Calculated properties

When VPtTe$_{4}$ in No. 10 (+1.5% [001] uniaxial strain) is calculated with PBE+D3(BJ), the net magnetic moment is 0.3 μB/atom. When SrGdCuSe$_{3}$ in No. 62 is calculated with PBE+U, the net magnetic moment is 1.2 μB/atom. When Cr$_{2}$TiS$_{4}$ in No. 12 (+2% [001] uniaxial strain) is calculated with HSE06, the net magnetic moment is 0.9 μB/atom. We ran PBEsol on AuCr$_{2}$GaO$_{4}$ in No. 12 (biaxial ε$_{∥}$ = +2%, (001) plane) (remark: not the ground state) and found that its net magnetic moment is 0.7 μB/atom. We ran PBE+U on Li$_{5}$VP$_{2}$O$_{9}$ in No. 140 (biaxial ε$_{∥}$ = +1%, (100) plane) and found that its net magnetic moment is 0.1 μB/atom. When MnFe$_{2}$Co$_{4}$Ni$_{5}$ in No. 47 (pressurized to 8 GPa) is calculated with PBE, the net magnetic moment is 1.3 μB/atom. We ran PBE on Fe4Au2Ge2Si5 in C2/m and found that its net magnetic moment is 0.0 μB/atom. We ran PBEsol on MnFePd3Ni3 in P4mm (-0.5% biaxial strain in the (001) plane) and found that its net magnetic moment is 1.2 μB/atom. We ran PBE on Fe$_{2}$PtPd$_{3}$Ni$_{2}$ in No. 38 (at the lattice parameters of Fe$_{2}$CoPd$_{3}$Ni$_{2}$) and found that its net magnetic moment is 1.1 μB/atom. When Fe2Co3Pt in Cmmm is calculated with PBE, the net magnetic moment is 1.8 μB/atom. When HfTiV2O8 in Pm (-3% biaxial strain in the (001) plane) is calculated with PBEsol, the net magnetic moment is 0.2 μB/atom. We ran LAK on Ba2LaRuO6 in P-1 (+2% uniaxial strain along [100]) and found that its net magnetic moment is 0.3 μB/atom. When Ga$_{2}$MnGeTe$_{5}$ in No. 156 is calculated with rev-vdW-DF2, the net magnetic moment is 0.4 μB/atom. We ran r2SCAN on Mn2SiGe in P21 and found that its net magnetic moment is 1.0 μB/atom. As measured, MnSi0.5Ge0.5 (alloy, B20 cubic chiral, P213) has a saturation moment per atom of 0.5 μB (high-field magnetization). When rhombohedral bismuth ferrite (biaxial ε$_{∥}$ = -2.25%, (0001) plane) is calculated with SCAN, the net magnetic moment is 0.0 μB/atom. As measured, BiFeO3 (perovskite) has a saturation moment per atom of 0.01 μB (in a saturating field, 5 K, weak ferromagnetism of canted antiferromagnet, epitaxial film, SQUID magnetometry). We ran PBEsol on ErMn$_{2}$AlAs in No. 107 and found that its net magnetic moment is 1.3 μB/atom. When Ta$_{2}$Co$_{21}$B$_{6}$ in No. 225 is calculated with PBE, the net magnetic moment is 0.6 μB/atom. When copper pyrovanadate in No. 12 is calculated with PBE+U, the net magnetic moment is 0.0 μB/atom. When FeAs$_{2}$O$_{6}$ in No. 53 is calculated with r2SCAN, the net magnetic moment is 0.4 μB/atom. When Cu$_{4}$GaNbO$_{8}$ in No. 119 is calculated with AM05, the net magnetic moment is 0.2 μB/atom. We ran PBEsol on MnCoNi$_{2}$ in No. 47 (+1% [100] uniaxial strain) and found that its net magnetic moment is 0.0 μB/atom. We ran PW91 on MnVO$_{2}$S$_{2}$ in No. 6 (pressurized to 8 GPa) and found that its net magnetic moment is 0.7 μB/atom. We ran PBE on lithium nickel oxide in No. 123 and found that its net magnetic moment is 0.1 μB/atom. We ran r2SCAN on Li$_{2}$MnV$_{3}$O$_{8}$ in No. 160 and found that its net magnetic moment is 0.6 μB/atom. When RuFeGa$_{2}$ in No. 123 (pressurized to 6 GPa) is calculated with r2SCAN (remark: doubtful), the net magnetic moment is 0.5 μB/atom. We ran r2SCAN on Cu$_{4}$NiF$_{7}$ in No. 216 and found that its net magnetic moment is 0.2 μB/atom. When Na$_{4}$Cr$_{6}$TlO$_{12}$ in No. 2 is calculated with r2SCAN, the net magnetic moment is 0.7 μB/atom. We ran LDA+U on chromium niobate in No. 119 (biaxial ε$_{∥}$ = +1%, (110) plane) and found that its net magnetic moment is 0.5 μB/atom. When nichromite (nickel chromite) (+4.5% (001) biaxial strain, out-of-plane dimension fixed) is calculated with r2SCAN, the net magnetic moment is 0.6 μB/atom. When unstrained NiCr2O4 (spinel, Fd-3m) is measured, the saturation moment per atom is 0.043 μB. We ran PBEsol on Sr2HfRuO6 in I4/m, no. 87 (under biaxial strain of +2% in the (100) plane, other dimensions fixed) and found that its net magnetic moment is 0.2 μB/atom. We ran PBE on Be$_{8}$MnZn$_{4}$ in No. 139 and found that its net magnetic moment is 0.2 μB/atom. We ran PBE+U on Tl$_{4}$CoO$_{3}$ in No. 15 and found that its net magnetic moment is 0.0 μB/atom.